First-principles data

r²SCAN gives NiP (space group Cmcm) a volume per atom of 12.1 Å3/atom. Experimentally, NiP (Pbca) has a volume of 12.72 Å³/atom (diffraction). GGA-PBEsol gives AlGa₂N₄Sc (space group P4̄m2) (under biaxial strain of -3% in the (110) plane) a volume per atom of 11.5 Å3/atom. PET-OMat-S (machine-learned potential) gives Ca2CdIn (space group P4/mmm) a volume per atom of 28.7 Å3/atom. r²SCAN predicts that CuZnGaSe3 (space group Cm) has a volume per atom of 22.2 Å3/atom. r2SCAN+D4 predicts that FH₂MgRb (space group P4/mmm) has a volume per atom of 13.5 Å3/atom. r2SCAN+rVV10 gives Ag₂Au₃Zn (space group P4/mmm) a volume per atom of 16.5 Å3/atom. r2SCAN+SOC gives MoNb₂Ta (space group C2/m) a volume per atom of 17.3 Å3/atom. GGA-PBEsol predicts that Al₄As₃In₂PSb₂ (space group C2) has a volume per atom of 26.0 Å3/atom. r²SCAN gives AlGaLu₂N₄ (space group C2/m) a volume per atom of 11.1 Å3/atom. r2SCAN+D3(BJ) predicts that ordered SnS₁.₅Se₀.₅ (space group C2/m) has a volume per atom of 24.2 Å3/atom. r2SCAN+D3(BJ) predicts that P2S3 (space group Pnma) has a volume per atom of 20.4 Å3/atom. HSE predicts that Co2PdNi2 (space group C2/m) has a volume per atom of 12.6 Å3/atom. HSE gives Cd₂OTe (space group I4̄2d) a volume per atom of 23.8 Å3/atom. BEEF-vdW gives ordered Sn₀.₂₅Ge₀.₇₅Te (space group P3m1) a volume per atom of 35.6 Å3/atom. GGA-PBEsol predicts that O₆Os₂Sr (space group P3̄1m) has a volume per atom of 13.7 Å3/atom. r2SCAN+D3(BJ) gives SeTe₇TiZr₃ (space group Pm) a volume per atom of 29.2 Å3/atom. PET-OMat-S (machine-learned potential) gives AuNTi₃ (space group P6₃/mmc) a volume per atom of 14.2 Å3/atom. PET-OMat-S (machine-learned potential) gives Ag₅AuCa₃Mg₃ (space group Cm) a volume per atom of 23.0 Å3/atom. GGA-PBEsol gives spinel CdIn₂O₄ (+1% [001] uniaxial strain) a volume per atom of 13.9 Å3/atom. Experiment gives unstrained CdIn2O4 (Fd-3m) a volume of 13.75 Å³/atom (diffraction). GGA-PBEsol gives BGa₂InN₄ (space group R3m) a volume per atom of 11.0 Å3/atom. GGA-PBEsol gives AsBeLi (space group P6₃mc) a volume per atom of 13.2 Å3/atom. Measurements on AsBeLi (P4/nmm) find a volume of 14.57 Å³/atom (diffraction). MS0 gives TaNbV3 (space group Cm) a volume per atom of 15.1 Å3/atom. vdW-DF-cx gives AgBa2ReO6 (space group Fm-3m) a volume per atom of 15.0 Å3/atom. PBEsol+D3(BJ) gives CaZnAsI (space group R-3m) a volume per atom of 25.0 Å3/atom.